{"compound": "Nb3In", "space_group": "P4/mmm", "method": "HSE06 hybrid DFT", "electronic DOS in a window of about ±0.2 eV centered on the Fermi energy [states/eV per atom]": 0.433, "shear modulus (VRH average) [GPa]": 66.89, "VRH Young's modulus [GPa]": 175.3, "elastic modulus C11 [GPa]": 253.1, "elastic modulus C12 [GPa]": 123.6, "elastic modulus C13 [GPa]": 111.4}
{"compound": "γ′-tetracobalt nitride", "system": "at 8 GPa", "method": "vdW-DF2", "electronic DOS in a window of about ±0.2 eV centered on the Fermi energy [states/eV per atom]": 1.445, "spin polarisation near the Fermi level [%]": -79.02, "largest local spin magnetic moment μ_spin [μB]": 1.897, "measured": "Co4N (Pm-3m): ordered moment 1.43 μB (film, for Co, 300 K, XMCD)"}
{"compound": "TiMo2Al2", "space_group": "P4/mbm", "system": "-1.2% biaxial strain in the (110) plane", "method": "HSE06 hybrid DFT", "electronic DOS in a window of about ±0.2 eV centered on the Fermi energy [states/eV per atom]": 0.161, "E(ε) − E(0) [meV/atom]": 5.753, "average of the two in-plane principal stresses (tension taken as positive) [GPa]": -5.044}
{"compound": "Ni3Sn4", "space_group": "C2/m", "system": "-3.6% uniaxial strain along [100]", "method": "r2SCAN meta-GGA", "remark": "doubtful: the average over energy may be far from the value at the Fermi level itself, and can even change the other way", "electronic DOS in a window of about ±0.2 eV centered on the Fermi energy [states/eV per atom]": 0.388}
{"compound": "Mn2VS4", "space_group": "C2/m", "method": "DFT (PBEsol)", "electronic DOS in a window of about ±0.2 eV centered on the Fermi energy [states/eV per atom]": 0.757, "spin polarisation near the Fermi level [%]": -35.24, "largest local spin magnetic moment μ_spin [μB]": 2.035}
{"compound": "Cr2Co3Sn2", "space_group": "R3m", "method": "r2SCAN meta-GGA", "remark": "doubtful", "electronic DOS in a window of about ±0.2 eV centered on the Fermi energy [states/eV per atom]": 0.978, "spin polarisation near the Fermi level [%]": 74.95, "largest local spin magnetic moment μ_spin [μB]": 3.079}
{"compound": "ScSb", "space_group": "Pm-3m", "method": "DFT (PBEsol)", "electronic DOS in a window of about ±0.2 eV centered on the Fermi energy [states/eV per atom]": 1.341, "mean magnitude of the group velocity on the Fermi surface [10⁵ m/s]": 3.082}
{"compound": "InGeP", "space_group": "R3m", "method": "PBEsol+SOC", "electronic DOS in a window of about ±0.2 eV centered on the Fermi energy [states/eV per atom]": 0.308, "mean magnitude of the group velocity on the Fermi surface [10⁵ m/s]": 7.989}
{"compound": "PtCo3Ga4", "space_group": "R3", "system": "on the lattice of PtPd3Ga4", "method": "LAK", "electronic DOS in a window of about ±0.2 eV centered on the Fermi energy [states/eV per atom]": 0.418, "spin polarisation near the Fermi level [%]": -51.76, "largest local spin magnetic moment μ_spin [μB]": 1.622}
{"compound": "Cd3PtGa3Ge2", "space_group": "P-62m", "method": "HSE06 hybrid DFT", "remark": "doubtful", "electronic DOS in a window of about ±0.2 eV centered on the Fermi energy [states/eV per atom]": 0.272}
{"compound": "SnGePb4", "space_group": "Cm", "system": "at 2 GPa", "method": "HSE06 hybrid DFT", "electronic DOS in a window of about ±0.2 eV centered on the Fermi energy [states/eV per atom]": 0.148}
{"compound": "Ti5In4", "space_group": "I4/mmm", "method": "r2SCAN meta-GGA", "electronic DOS in a window of about ±0.2 eV centered on the Fermi energy [states/eV per atom]": 0.629}
{"compound": "TaNiGa", "space_group": "Cmcm", "method": "rSCAN", "electronic DOS in a window of about ±0.2 eV centered on the Fermi energy [states/eV per atom]": 0.392}
{"compound": "Co4AgRu5", "space_group": "P4/mmm", "system": "-1% uniaxial strain along [100]", "method": "DFT (PBEsol)", "electronic DOS in a window of about ±0.2 eV centered on the Fermi energy [states/eV per atom]": 1.259, "spin polarisation near the Fermi level [%]": -4.45, "largest local spin magnetic moment μ_spin [μB]": 0.851, "E(ε) − E(0) [meV/atom]": 1.381, "uniaxial stress σ (positive in tension) [GPa]": -3.467}
{"compound": "CaAgBi", "space_group": "P4/nmm", "method": "WC", "electronic DOS in a window of about ±0.2 eV centered on the Fermi energy [states/eV per atom]": 0.110}
{"compound": "TaIr3Al2", "space_group": "P4/mmm", "system": "at 5 GPa", "method": "LDA (VWN)", "electronic DOS in a window of about ±0.2 eV centered on the Fermi energy [states/eV per atom]": 0.263}
{"compound": "LaNbB4", "space_group": "P6/mmm", "method": "r2SCAN meta-GGA", "electronic DOS in a window of about ±0.2 eV centered on the Fermi energy [states/eV per atom]": 0.153, "shear modulus (VRH average) [GPa]": 199.9, "VRH Young's modulus [GPa]": 449.2, "elastic modulus C11 [GPa]": 488.2, "elastic modulus C12 [GPa]": 16.62, "elastic modulus C13 [GPa]": 97.47}
{"compound": "GdPd2Al3", "space_group": "P6/mmm", "method": "HSE06 hybrid DFT", "electronic DOS in a window of about ±0.2 eV centered on the Fermi energy [states/eV per atom]": 0.368, "spin polarisation near the Fermi level [%]": -1.39, "largest local spin magnetic moment μ_spin [μB]": 7.131}
{"compound": "TaCo2", "space_group": "Fd-3m", "method": "r2SCAN meta-GGA", "electronic DOS in a window of about ±0.2 eV centered on the Fermi energy [states/eV per atom]": 0.809, "spin polarisation near the Fermi level [%]": 18.29, "largest local spin magnetic moment μ_spin [μB]": 1.391}
{"compound": "AgHgCdSiS4", "space_group": "I-4", "method": "DFT (PBEsol)", "electronic DOS in a window of about ±0.2 eV centered on the Fermi energy [states/eV per atom]": 0.521}
{"compound": "BaNbS3", "space_group": "Pm-3m", "system": "+0.5% biaxial strain in the (001) plane", "method": "AM05", "electronic DOS in a window of about ±0.2 eV centered on the Fermi energy [states/eV per atom]": 0.287, "E(ε) − E(0) [meV/atom]": 0.519, "average of the two in-plane principal stresses (tension taken as positive) [GPa]": 0.826}
{"compound": "ScTa2Ga4", "space_group": "I4/mmm", "method": "r2SCAN meta-GGA", "electronic DOS in a window of about ±0.2 eV centered on the Fermi energy [states/eV per atom]": 0.352}
{"compound": "VGe", "space_group": "P213", "method": "HSE06 hybrid DFT", "electronic DOS in a window of about ±0.2 eV centered on the Fermi energy [states/eV per atom]": 0.317, "shear modulus (VRH average) [GPa]": 54.08, "VRH Young's modulus [GPa]": 147.3, "elastic modulus C11 [GPa]": 252.7, "elastic modulus C12 [GPa]": 141.1, "elastic modulus C44 [GPa]": 52.96}
{"compound": "ZrTiGeSi3", "space_group": "C2", "method": "r2SCAN meta-GGA", "electronic DOS in a window of about ±0.2 eV centered on the Fermi energy [states/eV per atom]": 0.337}